CaGdCuS$_3$ (space group Cmcm)
functional: r2SCAN meta-GGA
maximum spin moment within an atomic sphere: 6.96 Bohr magnetons
mean spin splitting ⟨ΔE$_s$⟩ of the filled bands (topmost 1 eV): 0.009 eV
mean spin splitting ⟨ΔE$_s$⟩ of the empty bands (lowest 1 eV): 0.004 eV
energy change from the most favourable altermagnetic order to the most favourable competing order: 0.0 meV per magnetic atom

V4GePN2 (space group P-6m2)
functional: r2SCAN meta-GGA
maximum spin moment within an atomic sphere: 0.98 Bohr magnetons
energy change from the most favourable altermagnetic order to the most favourable competing order: -22 meV per magnetic atom

Fe2WO6 (space group Pbcn)
functional: r²SCAN+U
maximum spin moment within an atomic sphere: 3.96 Bohr magnetons
mean spin splitting ⟨ΔE$_s$⟩ of the filled bands (topmost 1 eV): 0.042 eV
mean spin splitting ⟨ΔE$_s$⟩ of the empty bands (lowest 1 eV): 0.030 eV
energy change from the most favourable altermagnetic order to the most favourable competing order: 0.1 meV per magnetic atom

Mn$_4$PdS$_8$ (space group C2/m)
functional: r2SCAN meta-GGA
maximum spin moment within an atomic sphere: 3.36 Bohr magnetons

V$_6$GaGe (space group Pm$\bar{3}$)
functional: r2SCAN meta-GGA
maximum spin moment within an atomic sphere: 0.96 Bohr magnetons

Ti$_3$NbPd$_{12}$ (space group P4/mmm)
functional: r2SCAN meta-GGA
maximum spin moment within an atomic sphere: 0.38 Bohr magnetons

Cs$_2$SrU$_2$O$_7$ (space group I4/mmm)
functional: r²SCAN+U
maximum spin moment within an atomic sphere: 0.85 Bohr magnetons

SrY$_2$IrO$_6$ (space group P2$_1$/c)
functional: r2SCAN meta-GGA
maximum spin moment within an atomic sphere: 0.48 Bohr magnetons
energy change from the most favourable altermagnetic order to the most favourable competing order: -7.1 meV per magnetic atom

TiCuAu (space group I4mm)
functional: r2SCAN meta-GGA
maximum spin moment within an atomic sphere: 0.58 Bohr magnetons

Mn$_3$Rh$_4$Al (space group Pmmm)
functional: r2SCAN meta-GGA
maximum spin moment within an atomic sphere: 3.88 Bohr magnetons

glaserite-type Na$_3$Fe(PO$_4$)$_2$
functional: r²SCAN+U
maximum spin moment within an atomic sphere: 4.06 Bohr magnetons
energy change from the most favourable altermagnetic order to the most favourable competing order: -6.5 meV per magnetic atom

CuMg$_{14}$ZnO$_{16}$ (space group Pmmm)
functional: r²SCAN+U
maximum spin moment within an atomic sphere: 0.69 Bohr magnetons

Li2AgCuF6 (space group P21/c)
functional: r²SCAN+U
maximum spin moment within an atomic sphere: 0.79 Bohr magnetons
energy change from the most favourable altermagnetic order to the most favourable competing order: -5.3 meV per magnetic atom

Y2Ru2O7 (space group Fd-3m)
functional: r2SCAN meta-GGA
maximum spin moment within an atomic sphere: 1.18 Bohr magnetons
experimental value: ordered moment 1.36 μB (for Ru, roughly, by neutron scattering)

Rb$_2$PuSnSe$_4$ (space group P2/m)
functional: r²SCAN+rVV10
maximum spin moment within an atomic sphere: 4.47 Bohr magnetons

UFr2Te3O12 (space group R-3m)
functional: r2SCAN meta-GGA
maximum spin moment within an atomic sphere: 0.95 Bohr magnetons

Ti$_2$Fe$_3$Sb$_2$ (space group R3m)
functional: r2SCAN meta-GGA
maximum spin moment within an atomic sphere: 1.53 Bohr magnetons

Ce$_2$Ti$_2$SiO$_9$ (space group C2/m)
functional: r²SCAN+U
maximum spin moment within an atomic sphere: 0.94 Bohr magnetons

ScTi$_2$Pd$_2$In$_3$ (space group Amm2)
functional: r2SCAN meta-GGA
maximum spin moment within an atomic sphere: 0.63 Bohr magnetons
mean spin splitting ⟨ΔE$_s$⟩ of the filled bands (topmost 1 eV): 0.088 eV
mean spin splitting ⟨ΔE$_s$⟩ of the empty bands (lowest 1 eV): 0.066 eV
maximum spin polarisation of the current: 10 %

BiZnCoO5 (space group P21/c)
functional: r²SCAN+U
maximum spin moment within an atomic sphere: 2.87 Bohr magnetons
energy change from the most favourable altermagnetic order to the most favourable competing order: -2.5 meV per magnetic atom

SrGaMoO5 (space group C2/c)
functional: r²SCAN+U
maximum spin moment within an atomic sphere: 0.56 Bohr magnetons
energy change from the most favourable altermagnetic order to the most favourable competing order: -21 meV per magnetic atom

Yb$_2$Si$_2$O$_7$ (space group C2/m)
functional: r2SCAN meta-GGA
maximum spin moment within an atomic sphere: 0.95 Bohr magnetons

Cs$_2$CoP$_4$O$_{12}$ (space group P2$_1$/c)
functional: r²SCAN+U
maximum spin moment within an atomic sphere: 2.65 Bohr magnetons
mean spin splitting ⟨ΔE$_s$⟩ of the filled bands (topmost 1 eV): 0.003 eV
mean spin splitting ⟨ΔE$_s$⟩ of the empty bands (lowest 1 eV): 0.001 eV
energy change from the most favourable altermagnetic order to the most favourable competing order: 0.0 meV per magnetic atom

BaV2F8 (space group C2/m)
functional: r²SCAN+U
maximum spin moment within an atomic sphere: 1.50 Bohr magnetons